Measurements on SrMoO4 (I41/a) find a formation enthalpy of -1549 kJ/mol (298 K, Kubaschewski's thermochemical tables).
Q: What does r2SCAN+U give for scheelite-type SrMoO4 (space group I4_1/a)?
A: The ΔHf is -2.68 eV/atom.

Task: estimate the r2SCAN+rVV10 result for CsCu2I3 (cesium copper iodide) (space group F-43m).
Answer: ΔHf -0.70 eV/atom

Q: What does r2SCAN+rVV10 give for Rb2NaLuBr6 (rubidium sodium lutetium bromide) (space group I4/m)?
A: The ΔHf is -2.03 eV/atom.

Task: estimate the r2SCAN+rVV10 result for W3Te2Se4 (space group Cmcm).
Answer: ΔHf -0.43 eV/atom

Task: estimate the r2SCAN+rVV10 result for BaCoS2 (barium cobalt sulfide) (space group Cmcm).
Answer: ΔHf -1.47 eV/atom

Task: estimate the r²SCAN result for Mg2MnH7 (magnesium manganese hydride) (space group Pmn2_1).
Answer: ΔHf -0.22 eV/atom

Task: estimate the r²SCAN result for Ta2O3I4 (space group I4_1).
Answer: ΔHf -1.71 eV/atom

Task: estimate the r²SCAN result for RbXeF5 (space group Cm).
Answer: ΔHf -1.41 eV/atom

Task: estimate the r²SCAN result for YNi12B6 (space group R-3m).
Answer: ΔHf -0.40 eV/atom

Q: What does r2SCAN+rVV10 give for CaC3Cl2 (space group P-3m1)?
A: The ΔHf is -1.37 eV/atom.

Task: estimate the r²SCAN result for Na3AuO2 (space group Ibam).
Answer: ΔHf -1.20 eV/atom

Task: estimate the r²SCAN result for Ba2CuO2F2 (space group I4/mmm).
Answer: ΔHf -2.78 eV/atom

Task: estimate the r²SCAN result for LiMnAs (lithium manganese arsenide) (space group P-62m).
Answer: ΔHf -0.57 eV/atom

Task: estimate the r²SCAN result for MnNb4N5 (space group R3m).
Answer: ΔHf -1.18 eV/atom

Q: What does r2SCAN+rVV10 give for WSeS (space group P-3m1)?
A: The ΔHf is -0.75 eV/atom.

Q: What does r²SCAN give for Mn2GeSe4 (space group I-42m)?
A: The ΔHf is -0.66 eV/atom.